DFT results

Within PBE, CoNiCu [P3m1] is found to have an E_f of 0.06 eV/atom.
orthorhombic NiGe [Pnma] was studied in MACE-MPA-0 (machine-learned potential), where its E_f equals -0.31 eV/atom.
A freestanding sheet of ScSbSe₂Te was studied in LDA (remark: doubtful), where its E_vac − E_CBM equals 4.30 eV.
Pd₂GeSi [Pmn2₁] was studied in PBEsol, where its DOS within ~0.4 eV of EF equals 0.283 states/eV per atom.
Within PET-MAD-S 1.6 (machine-learned potential), Hf₂ZrSnH₈ [R-3m] (1 + 1 superlattice) is found to have a cell volume per atom of 10.1 Å3/atom.
Within HSE06, a freestanding sheet of WSeTe (two layers, turned 180°, Te over a hollow) (remark: doubtful) is found to have an E_vac − E_CBM of 4.35 eV.
Within PBE+D3(BJ), a sheet of InSe is found to have an IP of 5.99 eV.
Within PET-OMat-S (machine-learned potential), TaVNb₂N₄ [Pmm2] (1 + 1 superlattice) is found to have an isotropic shear modulus μ (Hill approximation) of 212.9 GPa and an isotropic Young's modulus in the Voigt–Reuss–Hill (VRH) scheme of 523.9 GPa.
A freestanding sheet of platinum ditelluride (two layers, parallel, Te over a deeper Te) was studied in LDA, where its DOS within ~0.2 eV of EF equals 0.296 states/eV per atom.
Within PET-OMAD-S (machine-learned potential), InGaPAs [Pmm2] (3 + 3 superlattice) is found to have an elastic Debye temperature θD of 293.1 K.
HfMoN₂ [P-6m2] was studied in r²SCAN, where its DOS within ~0.4 eV of EF equals 0.536 states/eV per atom.
A sheet of Ga2SeS (two layers, parallel, S over Ga) was studied in HSE06@PBE, where its theoretical band-gap energy equals 2.47 eV.
BInP₂ [P-4m2] was studied in MS2, where its direction-averaged hole mass mh (harmonic mean) equals 0.256 mₑ.
K2PtC2 [P-3m1] was studied in r²SCAN, where its ρ equals 4.155 g/cc, its mean nearest-neighbour distance equals 2.105 angstrom, its lattice parameter a equals 5.137 angstrom, its c equals 5.198 angstrom and its mean bond length at the K site for 9-fold coordination equals 3.258 angstrom. As measured, K2PtC2 (P-3m1) has a = 5.123 Å (298 K, neutron powder diffraction).
TaSiC₂ [I-42d] was studied in PBEsol, where its ρ equals 8.045 g/cc, its mean nearest-neighbour distance equals 1.944 angstrom, its lattice parameter a equals 4.726 angstrom, its c equals 8.617 angstrom and its mean bond length at the Ta site for 4-fold coordination equals 2.089 angstrom.
SiGe [I-4m2] (3 + 3 superlattice) was studied in HSE06, where its theoretical band-gap energy equals 1.09 eV. When Si0.5Ge0.5 (alloy, amorphous) is measured, the optical gap is 1.45 eV (film, hydrogenated a-Si,Ge:H, about 50 at.% Ge, glow discharge, Tauc plot).